monoclinic Er₂Na₂B₂TeO₁₀ (space group P2₁/c, #14) by r2SCAN meta-GGA → volume 11.8 Å³/atom; vs experimental value: volume = 11.94 Å³/atom (293 K, diffraction)